DFT results

[PET-OMat-S (machine-learned potential)] monoclinic CsAg₃S₂ (C2/m) (remark: without LO-TO splitting): highest phonon wavenumber at q = 0 (without LO–TO splitting) = 258 cm^-1
[rVV10] tetragonal ZnWO₄ (I4₁/a): relative total energy (P2/c phase taken as zero) = 114.9 meV/atom
[GGA-PBE] TiCo2Al (P4/mmm): total magnetic moment per atom = 0.20 μB/atom [experiment: TiCo2Al (Fm-3m): net moment = 0.185 μB/atom]
[LDA] trigonal ordered ZnS₀.₅Te₀.₅ (P3m1): theoretical VBM–CBM gap = 0.26 eV [experiment: ZnS0.5Te0.5 (alloy): band gap = 2.36 eV]
[r²SCAN] AgInSn2 (P-6m2): theoretical VBM–CBM gap = 0.00 eV
[MACE-MPA-0+D3(BJ) (machine-learned potential)] monoclinic MgGe₃O₇ (C2): ΔE_f = -2.06 eV/atom
[SevenNet-0 (machine-learned potential)] PdPtTe2 (P-3m1): bulk modulus B = 103 GPa
[LAK] GeSe, sheet, +1.6% uniaxial strain in its plane, at right angles to a shortest lattice vector, other dimensions held (remark: doubtful): direction-averaged hole mass m_h (harmonic mean) = 1.635 m_0
[SCAN] rhombohedral Zr₃Mo₂N₅ (R3̄m), -1.5% equibiaxial strain in (0001): density of electronic states g(E) within roughly 0.2 eV on either side of the Fermi level = 0.440 states/eV per atom, strain energy = 6.235 meV/atom, direction-averaged in-plane stress σ_ip (positive for tension) = -6.114 GPa
[rigid-ion Morse (force field)] Cu2O (Pn-3m), +1.5% biaxial strain in the (001) plane, other dimensions held (remark: without LO-TO splitting): highest phonon wavenumber at q = 0 (without LO–TO splitting) = 648 cm^-1 [experiment: unstrained Cu2O (cuprite, Pn-3m): highest zone-centre phonon = 605 cm⁻¹ (single crystal, infrared reflectance with Kramers-Kronig transformation)]
[MACE-MPA-0+D3(BJ) (machine-learned potential)] PbGeSi2O8 (C2): bulk modulus B = 18 GPa
[HSE] orthorhombic SrTiO₃ (Amm2), +1.6% [100] uniaxial strain (remark: doubtful: the cell may not be fully relaxed): theoretical E_g^dir = 3.739 eV [experiment: unstrained SrTiO3 (cubic perovskite, Pm-3m): smallest direct gap = 3.75 eV (Γ-Γ)]
[CHGNet 0.3.0 (machine-learned potential)] monoclinic Co₅Ni (P2/m): volume per atom = 10.8 Å³ per atom
[LDA] trigonal ordered SnS₀.₅Se₁.₅ (P3̄m1), P3̄m1 ordering, 25% unlike pairs: volume per atom = 23.8 Å³ per atom
[rigid-ion Morse (force field)] cubic ordered Mg₀.₅Zn₀.₅Sc₂O₄ (F4̄3m): volume per atom = 11.9 Å³ per atom
[PET-OMat-S (machine-learned potential)] monoclinic TlGa₂AlP₄ (Pm): ΔE_f = -0.28 eV/atom
[GGA-PBE] cubic InPt₂ (Fd3̄m) (remark: without LO-TO splitting): highest phonon wavenumber at q = 0 (without LO–TO splitting) = 229 cm^-1
[HSE06@PBE] rhombohedral InP (R3̄m): theoretical VBM–CBM gap = 1.12 eV [experiment: InP (F-43m): band gap = 1.3 eV (p-type)]
[LDA] zincblende Sn₀.₅Ge₀.₅: ΔE_f = 0.02 eV/atom
[r²SCAN] tetragonal Ba₃ZrTi₂Se₉ (P4mm): density of electronic states g(E) within roughly 0.4 eV on either side of the Fermi level = 0.177 states/eV per atom
[GGA-PBEsol] NbAu2 (P6/mmm), at 3 GPa: theoretical VBM–CBM gap = 0.00 eV
[GGA-PBE] rhombohedral ordered YSc₀.₅In₀.₅N₂ (R3m), -0.5% equibiaxial strain in (112̄0): direction-averaged hole mass m_h (harmonic mean) = 0.438 m_0, strain energy = 0.813 meV/atom, direction-averaged in-plane stress σ_ip (positive for tension) = -1.793 GPa
[GGA-PBEsol] trigonal MnNiAsBr (P3m1): ΔE_f = -0.14 eV/atom
[HSE] ScIn2GaO6 (R3), -2.4% uniaxial strain along [11-20], other dimensions held: theoretical VBM–CBM gap = 4.43 eV